{"compound": "FeNi", "space_group": "R-3m, rhombohedral", "system": "(11-20) slab, 7.4 Å film", "method": "GGA-PBE", "remark": "doubtful: it includes the strain energy of another functional's geometry", "surface energy per unit area [J m⁻²]": 2.19}
{"compound": "ilmenite-type nickel titanate", "method": "HSE", "remark": "not the ground state", "net magnetic moment μ [μB per atom]": 0.40, "measured": "saturation moment per atom = 0.446 μB (in a saturating field, 1.5 K, pulsed-field magnetisation)"}
{"compound": "ordered Ge0.5Si0.5O2", "space_group": "Cmmm, orthorhombic", "system": "(010) slab, 6.1 Å film", "method": "MACE-MPA-0+D3(BJ) (machine-learned potential)", "surface energy per unit area [J m⁻²]": 1.21}
{"compound": "GaIn2Y2N5", "space_group": "C2/m, monoclinic", "method": "HSEsol", "computed VBM–CBM gap [eV]": 2.31}
{"compound": "FeBC", "space_group": "P6_3mc, hexagonal", "system": "(10-10) slab, 9.4 Å film", "method": "GGA-PBE", "remark": "doubtful: the cells may differ in a second way, such as a distortion that only some of them made, so their differences needn't come from the stated change", "net magnetic moment μ [μB per atom]": 0.87}
{"compound": "YLu2LaO6", "space_group": "Pm, monoclinic", "method": "SevenNet-l3i5+D3(BJ) (machine-learned potential)", "transverse elastic wave velocity in the polycrystal [km s⁻¹]": 2.398, "ΘD (elastic) [K]": 334.9}
{"compound": "ZnPbO2", "space_group": "P4mm, tetragonal", "method": "HSE", "computed VBM–CBM gap [eV]": 2.71}
{"compound": "WHf", "space_group": "Cmmm, orthorhombic", "system": "(100) slab, 11.7 Å film", "method": "GGA-PBEsol", "N(E) within ~0.2 eV of EF [states/eV per atom]": 1.229}
{"compound": "K2Ba3Sr3", "space_group": "R3m", "system": "(11-20) surface, 3.5 Å film", "method": "GGA-PBE", "work function φ [eV]": 2.33}
{"compound": "LaSi2NbO8", "space_group": "I-4m2, tetragonal", "system": "(100) slab, 6.9 Å film", "method": "GGA-PBEsol", "surface energy per unit area [J m⁻²]": 0.47}
{"compound": "SrMg3", "space_group": "P63/mmc", "method": "r²SCAN", "volume [A^3/atom]": 30.0}
{"compound": "W2MoN3", "space_group": "P-62m", "system": "(10-10) surface, 17.2 Å film", "method": "GGA-PBE", "⟨dNN⟩ [Å]": 2.158, "vertical distance between the film's topmost and bottommost nuclei [Å]": 15.69, "shortest interatomic contact [Å]": 2.074}